First-principles data

With DFT (LDA), we obtain for Co5Cu in P-62m (+2.4% uniaxial strain along [1-100]) a magnetic moment of 1.28 μ_B/atom. Calculations on Ga7BN8 in Pm, no. 6 with PET-OMAD-S (machine-learned potential) yield an elastic-constant Debye temperature TD of 656.9 K. With DFT-PBE, we obtain for AgVO3 in Fd-3m an isotropic shear modulus μ (Hill approximation) of 31.15 GPa, a polycrystalline Young's modulus (Hill) of 87.10 GPa, an elastic modulus C11 of 164.7 GPa, an elastic modulus C12 of 131.2 GPa and an elastic modulus C44 of 47.07 GPa. With SevenNet-l3i5 (machine-learned potential), we obtain for Bi2Ti2O7 in Fd-3m, no. 227 a mean atomic volume of 12.8 Å^3/atom. With rSCAN, we obtain for Ge2AlTaO6 in P4/mmm, no. 123 a formation energy per atom of -2.14 eV atom⁻¹. Calculations on InAl5Sb6 in P3m1, no. 156 with DFT-PBEsol (remark: doubtful) yield a static dielectric constant ε0 of 14.6. Calculations on TiTaNb2N4 in R-3m, no. 166 with MACE-MPA-0 (machine-learned potential) yield a mean atomic volume of 10.6 Å^3/atom. With DFT-r2SCAN, we obtain for Rb4ZnPAs in R3m a mean atomic volume of 39.7 Å^3/atom. With vdW-DF-C09, we obtain for Sb10Te3 in R-3m, no. 166 a DOS within ~0.4 eV of EF of 0.192 states/eV per atom. Calculations on LaLuO3 in P21/m, no. 11 with MACE-MPA-0+D3(BJ) (machine-learned potential) yield a mean atomic volume of 14.3 Å^3/atom. With SevenNet-0 (machine-learned potential), we obtain for HfMoN2 in P-3m1, no. 164 a lowest optical phonon frequency at Γ (imaginary shown as negative) of 66.46 cm^-1. Calculations on WVO4 in Pmma, no. 51 (spins ferromagnetic) with DFT-HSE06 yield a magnetic moment of 0.25 μ_B/atom. With SevenNet-0 (machine-learned potential), we obtain for Ta3VS10 in P4mm, no. 99 a mean atomic volume of 33.1 Å^3/atom. Calculations on LaHfN2 in P4/mmm with DFT-PBE yield a DOS within ~0.2 eV of EF of 0.256 states/eV per atom and a mean magnitude of the group velocity on the Fermi surface of 7.674 10⁵ m/s. Calculations on TiSiC2 in P3m1, no. 156 with PET-OMAD-S (machine-learned potential) yield an elastic modulus C44 of 51.35 GPa, a Poisson's ratio (Voigt–Reuss–Hill average) of 0.308, a vL (polycrystal) of 8.974 km/s, an isotropic aggregate VS of 4.723 km/s and an elastic-constant Debye temperature TD of 694.0 K. With DFT-PBE, we obtain for Pt2SiGe in Pmc21, no. 26 a crystallographic density Dx of 12.61 g cm⁻³, a mean nearest-neighbor separation of 2.450 Å, a lattice constant a of 3.687 Å, a cell parameter along the b axis of 6.098 Å, a lattice parameter c of 5.749 Å and an average nearest-neighbor distance at the 10-coordinate Pt site of 2.740 Å. With DFT (LDA), we obtain for CdGeP2 in R3m, no. 160 (at 12 GPa) a mean atomic volume of 19.7 Å^3/atom. Measurements on CdGeP2 (I-42d) at ambient pressure find a volume of 22.15 Å³/atom (diffraction). With DFT-PBEsol, we obtain for Cd2SeTe in P-6m2, no. 187 a calculated band gap of 0.00 eV. With SevenNet-l3i5 (machine-learned potential), we obtain for Sc3InN4 in R-3m, no. 166 a formation energy per atom of -1.39 eV atom⁻¹. With DFT-PBE, we obtain for GaAlN2 in P3m1, no. 156 (+2% biaxial strain in the (0001) plane) a mean atomic volume of 11.5 Å^3/atom. With MACE-MPA-0 (machine-learned potential), we obtain for In3Al2As2Sb3 in Imm2 a mean atomic volume of 30.7 Å^3/atom. Calculations on Sr2PbSnO6 in P4/mmm with PW91 (remark: doubtful) yield a DOS within ~0.2 eV of EF of 0.080 states/eV per atom. Calculations on Si3CO8 in C2, no. 5 with PBE+D3 yield an electron effective mass m* of 0.84 m0. With DFT-r2SCAN, we obtain for KMoIn2F6 in Fm-3m a lattice constant a of 9.043 Å, a crystallographic density Dx of 4.299 g cm⁻³ and a mean nearest-neighbor separation of 2.322 Å.